Computed values

We ran GGA-PBEsol on Mg1 S2 V1 (C2/m, monoclinic) and found that its S-site bond length averaged over the 6 nearest neighbours is 2.523 Å. We ran TM on Mg5RhAg (P4/mmm) and found that its mean atomic volume is 19.3 Å^3/atom. We ran PET-MAD-S 1.6+D3(BJ) (machine-learned potential) on Cd1 Cl6 In1 Na1 (P312, trigonal) and found that its Hill shear modulus is 11.11 GPa, its Hill-averaged Young's modulus is 29.30 GPa, its single-crystal elastic constant C11 is 50.60 GPa, its single-crystal elastic constant C12 is 26.90 GPa, its single-crystal elastic constant C13 is 16.43 GPa and its single-crystal elastic constant C33 is 32.21 GPa. We ran WC on wolframite-type manganese(II) tungstate and found that its mean atomic volume is 11.3 Å^3/atom. Experimentally, it has a volume of 11.58 Å³/atom (diffraction). We ran r2SCAN+rVV10 on Ag3 Ba3 Ca1 Pd3 Sr2 (C2, monoclinic) ((100)-plane biaxial strain: +1%) and found that its density of electronic states g(E) within roughly 0.4 eV on either side of the Fermi level is 0.482 states/eV per atom, its ΔE vs. the undeformed cell is 1.228 meV per atom and its ⟨σ∥⟩ (tension positive) is 0.640 GPa. When Al7 Ca1 Ir2 (I4/mmm, tetragonal) is calculated with GGA-PBEsol, the density of electronic states g(E) within roughly 0.2 eV on either side of the Fermi level is 0.491 states/eV per atom, the Hill shear modulus is 50.83 GPa, the Hill-averaged Young's modulus is 130.2 GPa, the single-crystal elastic constant C11 is 179.5 GPa, the single-crystal elastic constant C12 is 51.12 GPa and the single-crystal elastic constant C13 is 69.97 GPa. We ran r²SCAN on Ge1 Hf2 O8 Sn1 (Cmmm, orthorhombic) (in the unit cell of Hf₂TiGeO₈) and found that its transverse wave speed cT in a polycrystalline solid is 3.683 km/s and its Debye temperature (elastic) is 549.2 K. When AlOBr (Pmmn) is calculated with HSE06+D3(BJ), the calculated energy band gap is 5.52 eV. We ran GGA-PBEsol on Mg1 S4 Ta2 (Imm2, orthorhombic) (at 4 gigapascals) and found that its mean atomic volume is 17.3 Å^3/atom. We ran BEEF-vdW on Co4AuSn5 (P4/mmm) and found that its total magnetic moment per atom is 0.24 μB per atom. We ran PET-MAD-S 1.6 (machine-learned potential) on Ag1 Hf1 Zr1 (P4/mmm, tetragonal) and found that its Debye temperature (elastic) is 255.9 K. We ran LDA on In2Ga2AsSb3 (R-3m) (-2.25% uniaxial strain along [0001], other dimensions held) (remark: doubtful) and found that its density of electronic states g(E) within roughly 0.2 eV on either side of the Fermi level is 0.582 states/eV per atom. When Ge2 La1 Ni2 Ti1 (P3̄m1, trigonal) ((0001)-plane biaxial strain: +3%) is calculated with AM05, the density of electronic states g(E) within roughly 0.2 eV on either side of the Fermi level is 0.722 states/eV per atom. We ran HSE06+D3(BJ) on S4 Te2 V1 W2 (P3m1, trigonal) and found that its total magnetic moment per atom is 0.11 μB per atom. We ran HSE on Ni4IrCu2 (C2/m) and found that its lowest optical phonon frequency at Γ (imaginary shown as negative) is 106.4 1/cm. When PtIrCu2Al6 (P3m1) is calculated with GAM, the calculated energy band gap is 0.00 eV. When L12 TaCo3 (Pm-3m) (+3% uniaxial strain along [111]) is calculated with PET-OMAD-S (machine-learned potential), the ΔE vs. the undeformed cell is 14.33 meV per atom and the σ_uniaxial (tensile > 0) is 12.46 GPa. When Ge1 O1 Pb3 (Pm3̄m, cubic) is calculated with MACE-MPA-0 (machine-learned potential), the bulk modulus K is 70 GPa. We ran SevenNet-l3i5 (machine-learned potential) on ScTi2Cr3 (P4/mmm) (remark: not the ground state) and found that its E_f is 0.09 eV atom⁻¹. When CoPtNiGa (P4/nmm) is calculated with r²SCAN (remark: doubtful: it includes the strain energy of another functional's geometry), the E_f is -0.24 eV atom⁻¹. When ordered In₀.₆₂₅Ga₀.₃₇₅As (C2/m, monoclinic) is calculated with HSE (remark: doubtful), the density of electronic states g(E) within roughly 0.4 eV on either side of the Fermi level is 0.398 states/eV per atom. When Ag5 Al1 Zn4 (P4/mmm, tetragonal) is calculated with GGA-PBEsol, the lowest optical phonon frequency at Γ (imaginary shown as negative) is 48.62 1/cm. When F6 Ga1 Tl1 (R3̄, rhombohedral) ((0001)-plane biaxial strain: +3%) is calculated with HSE (remark: doubtful), the direction-averaged hole mass mh (harmonic mean) is 1.935 m_0. When Ga1 H1 Na1 P1 (P6₃mc, hexagonal) is calculated with GGA-PBEsol (remark: without LO-TO splitting), the maximum zone-center phonon frequency (no LO-TO splitting) is 1610 1/cm. We ran GGA-PBEsol on Ba1 Cu1 Pb2 (Cmcm, orthorhombic) and found that its Debye temperature (elastic) is 171.1 K. When vanadium diselenide (P6₃mc, hexagonal) is calculated with rev-vdW-DF2, the calculated density is 5.875 g/cm^3, the mean nearest-neighbour (NN) spacing is 2.490 Å, the a-axis length is 3.332 Å, the lattice constant c is 24.56 Å and the V-site bond length averaged over the 6 nearest neighbours is 2.492 Å. When Cr1 Cu4 (I4/m, tetragonal) is calculated with GGA-PBEsol, the density of electronic states g(E) within roughly 0.2 eV on either side of the Fermi level is 0.586 states/eV per atom, the spin polarization around the Fermi energy is 38.67 % and the largest single-site spin moment (m_max) is 2.888 μB. When Hg2Cd4S2Te3Se (Cm) is calculated with PET-OMat-S+D3(BJ) (machine-learned potential), the mean atomic volume is 30.6 Å^3/atom. We ran SevenNet-l3i5 (machine-learned potential) on B1 zinc(II) oxide and found that its longitudinal wave velocity of the polycrystalline aggregate is 6.165 km/s, its transverse wave speed cT in a polycrystalline solid is 3.011 km/s and its Debye temperature (elastic) is 464.3 K. Measurements on ZnO (P63mc) find a transverse speed of sound of 3 km/s. Measurements on ZnO (hexagonal, point group 6mm, P63mc) find a longitudinal speed of sound of 6400 m/s (single crystal, extensional mode). Measurements on ZnO (zincite, P63mc) find a Debye temperature of 410 K (from elastic constants). When Al7 Co2 Ni1 Ru4 (C2/m, monoclinic) is calculated with HSE (remark: doubtful: it includes the strain energy of another functional's geometry), the E_f is -0.78 eV atom⁻¹. We ran r²SCAN on epsilon-triiron nitride (moments aligned in the same direction) and found that its largest single-site spin moment (m_max) is 2.567 μB. When Fe3N (P6322) is measured, the ordered moment is 2.2 μB (powder, for Fe, 4.2 K, time-of-flight neutron diffraction). We ran GGA-PBEsol on Ag1 Mn1 Te2 Tl1 (F222, orthorhombic) (at 0.5 gigapascals) and found that its calculated energy band gap is 0.40 eV.